Calculated properties

[r2SCAN0] FeHf14ZrO32 (P1, triclinic): cell volume per atom = 11.4 Å^3/atom
[r2SCAN] SrCoO3 (C2/m): cell volume per atom = 11.4 Å^3/atom [observed: SrCoO3 (Pm-3m): volume = 11.23 Å³/atom (diffraction)]
[r2SCAN+rVV10] Mg3Pt5 (Cmmm, orthorhombic): cell volume per atom = 15.2 Å^3/atom
[r2SCAN] Ca2PF (Pmmn, orthorhombic): cell volume per atom = 21.2 Å^3/atom
[r2SCAN+rVV10] FeSi-type OsSi (P213, cubic): cell volume per atom = 13.4 Å^3/atom [observed: volume = 13.22 Å³/atom (diffraction)]
[r2SCAN+rVV10] Sc2AsS (R-3m, rhombohedral): cell volume per atom = 18.9 Å^3/atom
[r2SCAN+D4] Nd3GaC3 (Pmma, orthorhombic): cell volume per atom = 19.9 Å^3/atom
[r2SCAN+rVV10] Pb23Sn8NbTe32 (Cm, monoclinic): cell volume per atom = 33.4 Å^3/atom